First-principles data

## tantalum niobium nitride (Ta4Nb2N3) (Cm, #8)
DFT-PBE results
computed band gap: 0.00 eV

## CoPdPt (I4mm)
LAK results
net magnetic moment: 0.89 μB/atom

## intermetallic ScTaNb2Mn2 (Imm2, #44), -3% isotropic strain within the (001) plane
DFT (r2SCAN) results
density of states within about 0.2 eV of the Fermi level: 0.619 states/eV per atom

## zincblende BP, uniaxial [111] strain of -1.5%
HSEsol results
computed smallest direct gap: 4.158 eV
measured: BP (F-43m): smallest direct gap = 4.25 eV (film, photo- and electroreflectance)

## Sn2Ge3Se5 (C2/m)
hybrid DFT (HSE06) results
remark: doubtful: the gap is so narrow that the bands may be crossed or inverted
computed band gap: 0.02 eV
measured: Sn0.40Ge0.60Se (Pnma): band gap = 1.05 eV (nanostructure, diffuse reflectance)

## Ca2NCl (P-3m1, #164)
SevenNet-0+D3(BJ) (machine-learned potential) results
shear modulus (Hill average): 28.78 GPa
Young's modulus (Hill average): 74.35 GPa
elastic constant C11: 121.1 GPa
elastic constant C12: 48.38 GPa
elastic constant C13: 17.84 GPa
elastic constant C33: 127.2 GPa

## iridium nickel germanide (IrNiGe) (P63/mmc, #194)
DFT-PBE results
remark: doubtful: it includes the strain energy of another functional's geometry
formation energy: -0.12 eV/atom

## anatase HfO2
GW (G0W0@PBEsol) results
computed band gap: 6.39 eV
measured: HfO2 (monoclinic, P21/c): band gap = 6.0 eV (approximate)